Q: What does r²SCAN give for a dilute Hg impurity in ordered Co₃Ge₀.₅Si₀.₅ (space group P4/mmm)?
A: The change of volume by one atom of Hg is 11.3 Å³.

Q: What does HSE06 give for NbLu₃O₇ (space group C222₁)?
A: The calculated band gap is 4.27 eV.
In experiments on NbLu3O7 (alloy, Fm-3m), the band gap is 3.8 eV (absorption edge in optical transmission).

Task: estimate the rev-vdW-DF2 result for Y₄C₂Se (space group R3̄m).
Answer: formation energy -0.87 eV per atom

Task: estimate the r²SCAN result for Gd11Al20SbO48 (space group F222) (gap: HSE06, wavelength: 589, thickness: 500).
Answer: calculated Kane energy of the transition across the least direct gap 0.04 eV

Q: What does r2SCAN+rVV10 give for As₂O₂Te (space group I4/mmm)?
A: The formation energy is -0.38 eV per atom.

Q: What does HSE06+D3 give for GaBiSe₃ (space group Ama2)?
A: The calculated band gap is 1.88 eV.

Q: What does r²SCAN give for Ga₄Pr (space group Imma)?
A: The bulk modulus is 71 GPa.

Q: What does HSE06 give for double perovskite SnMgLa₂O₆?
A: The volume is 12.9 Å³ per atom.

Task: estimate the r²SCAN result for Cd₂Hf₄O (space group C2/m).
Answer: bulk modulus 127 GPa

Task: estimate the r2SCAN+rVV10 result for ReLa₂LiO₆ (space group P2₁/c).
Answer: largest atomic moment 0.84 μB, magnetisation 0.00 T and lead of parallel spins over the best other order -4 meV per magnetic atom

Q: What does HSE06, as a correction to r2SCAN+rVV10 give for the ordered Mg₀.₂₅Hg₀.₅Cd₀.₂₅Te(001) surface (space group I4̄2m)?
A: The ionisation energy by HSE06 is 5.53 eV and the electron affinity by HSE06 is 4.42 eV.

Q: What does r²SCAN give for a neutral v_Cu center in HgCuSe₂ (space group I4̄2d) (Cu-rich)?
A: The formation energy is 1.56 eV.